{"compound": "tetragonal TaGa3", "space_group": "I4/mmm, tetragonal", "method": "PET-MAD-S 1.6 (machine-learned potential)", "V/N [Å^3/atom]": 15, "experiment": "volume 16.05 Å³/atom (diffraction)"}
{"compound": "orthorhombic ordered Sn0.5Ge0.5O2", "space_group": "Cmmm, orthorhombic", "system": "+5.4% shear, axes [001] and [010]", "method": "GW (G₀W₀@PBE)", "calculated lowest direct band-gap energy E_dir [eV]": 2.626}
{"compound": "Ni", "space_group": "Fm-3m", "method": "EAM (force field)", "bulk modulus K [GPa]": 181, "experiment": "bulk modulus 176 GPa (fcc, commercial purity)"}
{"compound": "tetragonal ZnSn5O6", "space_group": "P4mm, tetragonal", "method": "HSE06@PBE", "calculated lowest direct band-gap energy E_dir [eV]": 2.153}
{"compound": "hexagonal NbW2MoS8", "space_group": "P-6m2, hexagonal", "method": "GFN1-xTB (tight binding)", "remark": "without LO-TO splitting", "highest-frequency Γ mode without LO–TO splitting [cm^-1]": 441}
{"compound": "tetragonal TiVO4", "space_group": "I-4m2, tetragonal", "system": "F222 starting geometry", "method": "HSE03", "largest on-site spin moment [μ_B]": 0.889}
{"compound": "O'3-NaNiO2", "system": "-3.6% equibiaxial strain in (001)", "method": "r2SCAN", "V/N [Å^3/atom]": 9, "experiment": "unstrained NaNiO2 (C2/m): volume 9.98 Å³/atom (diffraction)"}
{"compound": "trigonal Zn3S2Se", "space_group": "P3m1, trigonal", "method": "SevenNet-l3i5 (machine-learned potential)", "V/N [Å^3/atom]": 21}
{"compound": "cubic perovskite SrSnO3", "system": "uniaxial strain ε = -2% along [111]", "method": "PET-OMat-S+D3(BJ) (machine-learned potential)", "E_strained − E_unstrained [meV per atom]": 3.680, "uniaxial tensile stress (negative in compression) [GPa]": -4.346}
{"compound": "trigonal AuCu5Sn6", "space_group": "P-3m1, trigonal", "system": "+1.5% strain along [0001], no Poisson relaxation", "method": "r2SCAN", "average nearest-neighbor distance [Å]": 2.639, "smallest first-neighbour distance of gold [Å]": 2.732, "d_max from Au to its first coordination shell [Å]": 2.837}
{"compound": "tetragonal Sr2FeVO6", "space_group": "P4/mmm, tetragonal", "system": "under 16 GPa pressure", "method": "LDA", "D(E) averaged from about 0.2 eV below to about 0.2 eV above EF [states/eV per atom]": 0.243, "spin polarization near the Fermi level [%]": -40.46, "largest on-site spin moment [μ_B]": 2.090}
{"compound": "rhombohedral ordered Sn0.5Si0.5C", "space_group": "R3m, rhombohedral", "method": "PBEsol", "remark": "without LO-TO splitting", "highest-frequency Γ mode without LO–TO splitting [cm^-1]": 806}
{"compound": "PbSnCl4", "system": "two-dimensional crystal, εxx = +4%, other strain components zero, x ∥ shortest lattice vector", "method": "PBEsol", "electron affinity (EA) [eV]": 4.4}
{"compound": "orthorhombic LiFe2ZnAs2", "space_group": "Pmma, orthorhombic", "system": "-1% equibiaxial strain in (001)", "method": "LDA", "D(E) averaged from about 0.4 eV below to about 0.4 eV above EF [states/eV per atom]": 0.613}
{"compound": "NaS", "space_group": "Fm-3m", "method": "PBE", "remark": "doubtful: it includes the strain energy of another functional's geometry", "E_f [eV/atom]": -0.3, "experiment": "Na2S2 (P-62m): formation enthalpy -94.9 kcal/mol (298 K)"}
{"compound": "trigonal Pb3SeTe2", "space_group": "P-3m1, trigonal", "method": "PBEsol", "V/N [Å^3/atom]": 32}
{"compound": "orthorhombic Cs2PbCdBr6", "space_group": "Pmm2, orthorhombic", "system": "uniaxial strain ε = +2.4% along [010]", "method": "HSE06", "calculated lowest direct band-gap energy E_dir [eV]": 2.628}
{"compound": "tetragonal Ga2AlAs3", "space_group": "P-4m2, tetragonal", "system": "+4.5% biaxial strain parallel to (110), zero out-of-plane strain", "method": "PBEsol", "average nearest-neighbor distance [Å]": 2.536, "smallest first-neighbour distance of aluminum [Å]": 2.533, "d_max from Al to its first coordination shell [Å]": 2.533}
{"compound": "tetragonal ordered Hf0.5Zr0.5O2", "space_group": "I4_1/a, tetragonal", "method": "optB88-vdW", "remark": "doubtful", "direction-averaged hole mass mh (harmonic mean) [m_0]": 1.530}
{"compound": "eta2-AlCu", "system": "uniaxial strain ε = -0.8% along [100]", "method": "EAM (force field)", "V/N [Å^3/atom]": 13, "experiment": "unstrained AlCu (C2/m): volume 14.03 Å³/atom (diffraction)"}
{"compound": "tetragonal Bi2FeAlO6", "space_group": "P4/mmm, tetragonal", "system": "under 6 GPa pressure", "method": "SevenNet-l3i5 (machine-learned potential)", "V/N [Å^3/atom]": 11}
{"compound": "monoclinic ordered In0.5Ga1.5O3", "space_group": "Cm, monoclinic", "system": "under 4.5 GPa pressure", "method": "LDA", "V/N [Å^3/atom]": 10}
{"compound": "rhombohedral PtAuZn2Ge2", "space_group": "R3m, rhombohedral", "method": "PET-OMat-S (machine-learned potential)", "V/N [Å^3/atom]": 19}
{"compound": "1T-HfS2", "system": "-1% equibiaxial strain in (0001)", "method": "PBE+D3(BJ)", "calculated bandgap energy [eV]": 0.8, "experiment": "unstrained HfS2 (P-3m1): band gap 2.02 eV (300 K, transmittance and thermoreflectance)"}
{"compound": "Co3NiSi8", "space_group": "I4/mmm", "method": "GFN1-xTB (tight binding)", "V/N [Å^3/atom]": 14}
{"compound": "orthorhombic ordered WS0.5Se1.5", "space_group": "Pmn2_1, orthorhombic", "system": "-2.25% equibiaxial strain in (001)", "method": "LDA", "remark": "doubtful", "CBM effective mass [m_0]": 0.39}
{"compound": "SiGeO4", "space_group": "Pnc2", "method": "PBEsol", "E_f [eV/atom]": -2.2}
{"compound": "orthorhombic ZnSO4", "space_group": "Pnma, orthorhombic", "system": "uniaxial strain ε = +1.6% along [010]", "method": "PET-OMAD-S+D3(BJ) (machine-learned potential)", "V/N [Å^3/atom]": 11, "experiment": "unstrained ZnSO4 (Pnma): volume 11.48 Å³/atom (diffraction)"}
{"compound": "layered perovskite K2MnF4", "system": "-1% equibiaxial strain in (001)", "method": "PBEsol", "calculated bandgap energy [eV]": 2.1}
{"compound": "monoclinic Ta3VO10", "space_group": "Pm, monoclinic", "system": "uniaxial strain ε = -1% along [100]", "method": "PBE", "V/N [Å^3/atom]": 14}
{"compound": "rhombohedral HfCrCSi", "space_group": "R3m, rhombohedral", "method": "PET-OMat-S (machine-learned potential)", "bulk modulus K [GPa]": 161}
{"compound": "hexagonal TiSiC2", "space_group": "P6_3mc, hexagonal", "method": "PBE", "second-order elastic constant C33 [GPa]": 258.1, "second-order elastic constant C44 [GPa]": 53.34}